Crystal & Symmetry & System & Method & Remark & Result & experiment \\
\hline
orthorhombic caesium lead bromide & - & (010) surface plane, film 9.1 angstroms in thickness & GGA-PBE & - & electron affinity 2.7 eV & - \\
orthorhombic Ta$_2$VC$_3$ & Immm & (010) surface plane, film 8.7 angstroms in thickness & SevenNet-0 (machine-learned potential) & - & surface energy per unit area 1.5 J/m2 & - \\
orthorhombic lithium magnesium nitride & - & (001) surface plane, film 10.0 angstroms in thickness & GGA-PBE & doubtful: it includes the strain energy of another functional's geometry & surface energy per unit area 1.7 J/m2 & - \\
trigonal Ta$_2$NbC$_3$ & P-3m1 & (10-10) surface plane, film 5.4 angstroms in thickness & revPBE & - & E$_{vac}$ − E$_F$ 3.8 eV & - \\
cubic Li$_3$Ag & Fm-3m & neutral Li-on-Ag antisite (LiAg), supercell of 32 atoms & LAK & - & D(E) averaged from about 0.4 eV below to about 0.4 eV above E$_F$ 0.343 states/eV per atom & - \\
trigonal Pb$_2$SnSe$_3$ & P-3m1 & - & PET-MAD-S 1.6 (machine-learned potential) & - & formation energy per atom -0.6 eV/atom & - \\
trigonal InGa$_3$Al$_2$N$_6$ & P3m1 & substitutional C on the N site (CN) (next to 1 Ga and 3 In), 16.7% C doping & rSCAN & doubtful & net spin magnetic moment per cell 0.235 μ_B; highest spin magnetic moment among all atomic sites 0.126 μ_B & - \\
Cs2ClBr & P4/mmm & S substituting for Cl, 1 in 8 & MACE-MPA-0 (machine-learned potential) & - & substitution energy E$_{sub}$ 3.1 eV & - \\
Hf$_2$CSn MAX phase & - & neutral Hf vacancy (VHf), supercell size: 32 atoms, reference: pure elements & GGA-PBE & doubtful & defect formation enthalpy ΔH$_f$ 3.6 eV & - \\
orthorhombic diantimony triselenide & Pnma & 2D sheet, 2-layer slab & r2SCAN+D3(BJ) & - & IP 5.1 eV & Sb2Se3 (orthorhombic, Pbnm setting, Pnma): ionisation energy = 5.13 eV ((100) face, XPS valence band edge and secondary electron cut-off) \\
monoclinic Sn$_2$Pt$_2$S$_7$Se & Cm & 2D sheet, 2-layer slab & GGA-PBEsol & doubtful & electron affinity 5.1 eV & - \\
rhombohedral MgScGaO$_4$ & R3m & - & MACE-MPA-0 (machine-learned potential) & - & lowest optical-branch frequency at the BZ center (negative for an imaginary mode) 113.5 1/cm & - \\
orthorhombic In$_3$PAsSb & Imm2 & - & AM05 & doubtful: it includes the strain energy of another functional's geometry & formation energy per atom -0.1 eV/atom & - \\
monoclinic Ti$_2$IrPdSi$_4$ & Pm & - & r²SCAN & - & D(E) averaged from about 0.4 eV below to about 0.4 eV above E$_F$ 0.511 states/eV per atom & - \\
orthorhombic FeSbAs & Pmn2$_1$ & (100) surface plane, film 4.5 angstroms in thickness & GGA-PBEsol & doubtful & E$_{vac}$ − E$_F$ 4.5 eV & - \\
InAlN2 & P3m1 & (11-20) surface, 8.3 Å film & PBE+D3 & - & computed minimum vertical band gap 0.942 eV & Al0.5In0.5N (alloy, wurtzite, P63mc): optical gap = 2.56 eV (film, sputtered on sapphire, degenerate n-type 10^20-10^21 cm-3, Burstein-Moss shifted) \\
orthorhombic ordered LaMg$_{1.5}$Cd$_{2.5}$ & Amm2 & - & PET-MAD-S 1.6 (machine-learned potential) & doubtful: the cell and its end members may not have kept one structure & ΔH$_{mix}$ relative to LaCd$_4$ (I4/mmm) and LaMg$_4$ (I4/mmm) -42.05 meV atom⁻¹ & - \\
tetragonal NbW$_2$ & I4/mmm & (100) surface plane, film 4.8 angstroms in thickness & PET-MAD-S 1.6 (machine-learned potential) & - & surface energy per unit area 3.7 J/m2 & - \\
hexagonal Nb$_3$VC$_2$N$_2$ & P-6m2 & substitutional Bi on the Nb site (Bi$_{Nb}$) (next to 3 C and 2 N), 16.7% Bi doping & GGA-PBE & doubtful & net spin magnetic moment per cell 0.590 μ_B; highest spin magnetic moment among all atomic sites 0.442 μ_B & - \\
InGa3O6 & R3 & - & HSE06@PBE & - & computed largest eigenvalue gap in the neighborhood of the Fermi level 3.762 eV; computed occupied-unoccupied gap 3.762 eV & (In0.25Ga0.75)2O3 (alloy): band gap = 4.55 eV (PLD film) \\
molybdenum & - & (110) surface plane, film 19.8 angstroms in thickness & LDA & - & mean distance to the closest neighbouring atom 2.659 Å; film thickness t from the outermost nuclear positions 17.45 Å; minimum atomic pair distance r$_{min}$ 2.615 Å & - \\
zinc metagermanate ilmenite & - & substitutional Ga on the Ge site (GaGe), 1 of 8 replaced & PBEsol+D3 & - & computed largest eigenvalue gap in the neighborhood of the Fermi level 2.072 eV; computed occupied-unoccupied gap 0.000 eV & - \\
SnGe & R-3m & (11-20) surface, 6.5 Å film, hydrogen-capped & GGA-PBEsol & - & computed minimum vertical band gap 1.011 eV & - \\
trigonal Cd$_3$S$_2$Se & P3m1 & (11-20) surface plane, film 6.4 angstroms in thickness & LDA & doubtful: it includes the strain energy of another functional's geometry & surface energy per unit area 0.5 J/m2 & - \\